Computed values

[PBEsol] orthorhombic Ti5Au (space group Cmmm): volume = 16 Å³/atom
[rSCAN] chalcopyrite silver gallium sulfide (space group I-42d): volume = 22 Å³/atom [measured: volume 21.15 Å³/atom (diffraction)]